Calculated properties

We ran LDA on orthorhombic calcium chloride (Pnnm) and found that its volume is 25.6 Å³/atom. Measurements on it find a volume of 28.09 Å³/atom (diffraction).
We ran r2SCAN+D3 on calcium zinc oxysulfide (P63mc) and found that its volume is 17.0 Å³/atom.
When MnIrSn (F-43m) is calculated with revPBE+D3, the volume is 18.7 Å³/atom. Experiment gives it a volume of 19.69 Å³/atom (diffraction).
When ZnAs2 (P21/c) is calculated with HSEsol, the volume is 22.9 Å³/atom. In the lab, it shows a volume of 23.29 Å³/atom (diffraction).
We ran r2SCAN on NaAlGe (P4/nmm) and found that its volume is 21.1 Å³/atom. In experiments on it, the volume is 21.46 Å³/atom (diffraction).
When alpha-ZrSi (Pnma) is calculated with rVV10, the volume is 17.9 Å³/atom. When it is measured, the volume is 17.41 Å³/atom (diffraction).
When forsterite (magnesium orthosilicate) (Pnma) is calculated with optB86b-vdW, the volume is 10.5 Å³/atom. Experiment gives it a volume of 10.33 Å³/atom (298 K, diffraction).
When Cu3PS4 (Pmn21) is calculated with PBE+D3, the volume is 16.8 Å³/atom. In experiments on it, the volume is 17.52 Å³/atom (diffraction).
When wurtzite beryllium oxide is calculated with PBEsol, the volume is 6.9 Å³/atom. When BeO (P63mc) is measured, the volume is 6.90 Å³/atom (diffraction).
We ran PET-OMATPES (a learned potential that was trained on r2SCAN), at its own relaxed structure and not DFT's on zinc-blende mercury selenide (F-43m) and found that its volume is 29.7 Å³/atom. In experiments on HgSe (F-43m), the volume is 28.15 Å³/atom (diffraction).
When Ba2CuTeO6 (C2/m) is calculated with revTPSS, the volume is 14.2 Å³/atom. As measured, Ba2CuTeO6 (I4/m) has a volume of 13.50 Å³/atom (diffraction).
When Zr3Al (Pm-3m) is calculated with OFR2, the volume is 20.7 Å³/atom. When it is measured, the volume is 21.18 Å³/atom (diffraction).
We ran vdW-DF2 on CsInCl3 (I4/m) and found that its volume is 34.6 Å³/atom.
When layered perovskite strontium pyroniobate (Cmc21) is calculated with PBE, the volume is 14.3 Å³/atom. In the lab, it shows a volume of 13.58 Å³/atom (diffraction).
When sodium metasilicate (Cmc21) is calculated with HSE06, the volume is 12.9 Å³/atom. In the lab, Na2SiO3 (Cmc21) shows a volume of 12.58 Å³/atom (diffraction).
We ran r2SCANh on orthorhombic lead hafnate (Pbam) and found that its volume is 14.0 Å³/atom. Experiment gives it a volume of 13.97 Å³/atom (diffraction).
When triniobium octabromide (R-3m) is calculated with optB88-vdW, the volume is 26.0 Å³/atom. When it is measured, the volume is 25.64 Å³/atom (diffraction).
We ran LAK on B2 thallium bromide and found that its volume is 34.2 Å³/atom. In experiments on it, the volume is 31.52 Å³/atom (diffraction).
We ran HSEsol on CsNbB2O6 (Pmn21) and found that its volume is 14.4 Å³/atom. When CsNbB2O6 (Pmn21) is measured, the volume is 14.58 Å³/atom (diffraction).
When hP12-WB2 (P63/mmc) is calculated with BEEF-vdW, the volume is 9.2 Å³/atom. When it is measured, the volume is 8.91 Å³/atom (diffraction).
When FeB-type hafnium monosilicide is calculated with HSEsol, the volume is 16.6 Å³/atom. Measurements on HfSi (Pnma) find a volume of 16.97 Å³/atom (diffraction).
When monoclinic potassium lutetium tungstate is calculated with LAK, the volume is 13.1 Å³/atom. When it is measured, the volume is 12.78 Å³/atom (293 K, diffraction).
When ScAu (Pm-3m) is calculated with vdW-DF-cx, the volume is 18.9 Å³/atom. In the lab, it shows a volume of 19.14 Å³/atom (diffraction).
When Cs2Sb (Pnma) is calculated with HSE06, the volume is 49.9 Å³/atom. In the lab, it shows a volume of 46.27 Å³/atom (diffraction).
We ran PBE+D3 on rhombohedral antimony telluride and found that its volume is 31.6 Å³/atom. Experiment gives Sb2Te3 (R-3m) a volume of 31.24 Å³/atom (diffraction).
When AuBe5-type ZrNi5 is calculated with PBE, the volume is 12.6 Å³/atom.
When K2CuGa3Se6 (C2/c) is calculated with r2SCAN+D3, the volume is 25.7 Å³/atom. When it is measured, the volume is 26.18 Å³/atom (293 K, diffraction).
When KH (Fm-3m) is calculated with LDA, the volume is 20.4 Å³/atom. Experimentally, it has a volume of 23.15 Å³/atom (diffraction).
We ran r2SCAN+D3 on strontianite (strontium carbonate) and found that its volume is 12.7 Å³/atom. As measured, it has a volume of 12.84 Å³/atom (diffraction).
When Nd3Ni13B2 (P6/mmm) is calculated with optB86b-vdW, the volume is 13.1 Å³/atom. In experiments on Nd3Ni13B2 (P6/mmm), the volume is 13.14 Å³/atom (diffraction).
When A15 niobium-tin (Pm-3n) is calculated with vdW-DF-cx, the volume is 18.2 Å³/atom. Measurements on it find a volume of 18.33 Å³/atom (diffraction).
We ran r2SCAN+D3 on hexagonal sodium antimonide and found that its volume is 28.2 Å³/atom. In experiments on it, the volume is 29.48 Å³/atom (diffraction).